Computed values

* Hf3Ti2In3 (Immm): HSE06 calculated band gap 0.0 eV
* Cd4SnO5 (I4, #79): MACE-MPA-0 (machine-learned potential) shear modulus (Hill average) 21.76 GPa, Young's modulus (Hill average) 61.03 GPa, elastic constant C11 149.6 GPa, elastic constant C12 77.71 GPa, elastic constant C13 88.98 GPa, elastic constant C33 130.1 GPa
* diamond-cubic Ge (Fd-3m, #227): Tersoff (force field) volume 23 Å³/atom; vs observed: volume 22.63 Å³/atom (diffraction)
* LaPdSi2 (Cmcm, #63), +2.25% biaxial strain in (001), no Poisson relaxation: HSE06 energy relative to the unstrained cell 14.24 meV/atom, mean in-plane stress, positive in tension 4.872 GPa
* Ni4SnSb (P4mm, #99): LDA density of states within about 0.2 eV of the Fermi level 0.690 states/eV per atom
* Hf2CN (Pmm2, #25): r2SCAN energy of formation -1.7 eV/atom
* Ba2WGaO6 (Fm-3m, #225): PBEsol energy of formation -2.5 eV/atom
* Lu3SbO3 (C2/m): r2SCAN (remark: doubtful) mean electron mass 4.39 m_e
* Ti3S5Te (P31m, #157), at the lattice parameters of Hf3S5Te: vdW-DF-cx (remark: doubtful: the gap is so narrow that the bands may be inverted) mean electron mass 1.16 m_e
* PtNi8 (I4/mmm), no spin: r2SCAN density of states within about 0.4 eV of the Fermi level 2.152 states/eV per atom, energy relative to the ferromagnetic start 124.2 meV per Ni atom
* MnRu5Co6 (Cmmm, #65): HSE06 density of states within about 0.4 eV of the Fermi level 0.526 states/eV per atom, spin polarisation near the Fermi level 10.64 %, largest spin moment on one atom 3.701 μB
* TiZrTaSe6 (P3m1, #156), +1.5% isotropic strain within the (0001) plane: SCAN density of states within about 0.2 eV of the Fermi level 0.384 states/eV per atom
* MnNi4Ge6 (I-42m, #121): r2SCAN energy of formation -0.1 eV/atom
* PdNi12Ag3 (P4/mmm, #123): PET-OMat-S (machine-learned potential) lowest optical phonon at the zone centre (negative if imaginary) 68.39 cm⁻¹
* SnGeSi7C3 (Cm, #8), -3% isotropic strain within the (001) plane: r2SCAN longest distance from C to its first shell of neighbours 2.114 Å, strain normal to the (001) plane 2.185 %
* Ni5CuAl4 (P4/mmm): r2SCAN energy of formation -0.5 eV/atom
* Fe7Mn3 (P3m1, #156), under +2.25% shear between [0001] and [11-20]: PET-OMat-S (machine-learned potential) energy relative to the unstrained cell 1.808 meV/atom, shear stress 2.472 GPa
* triclinic CuWO4: rSCAN density of states within about 0.4 eV of the Fermi level 0.353 states/eV per atom
* brownmillerite Sr2In2O5 (Ima2), +1.6% biaxial strain in the (100) plane: HSE06 calculated smallest direct gap 2.317 eV
* CaPt3B (P4mm): PBEsol lowest optical phonon at the zone centre (negative if imaginary) 95.70 cm⁻¹
* CaPb2O5 (C2/c, #15): PBEsol (remark: doubtful) hole mass (harmonic mean over directions) 2.138 m_e
* InGaPSb (Pmmm): mBEEF density of states within about 0.2 eV of the Fermi level 0.462 states/eV per atom, mean Fermi velocity 8.849 10⁵ m/s
* ScCrC2 (P4/nmm, #129): WC density of states within about 0.2 eV of the Fermi level 0.545 states/eV per atom
* BaSrTl2I6 (R3, #146), +4.5% uniaxial strain parallel to [0001]: HSE06 onset of strong absorption (10 per μm) 4.506 eV, reflectance at 589 nm 11.18 %, refractive index at 589 nm 2.005, extinction coefficient at 589 nm 0.000, refractive index at 193 nm 1.716, extinction coefficient at 193 nm 1.556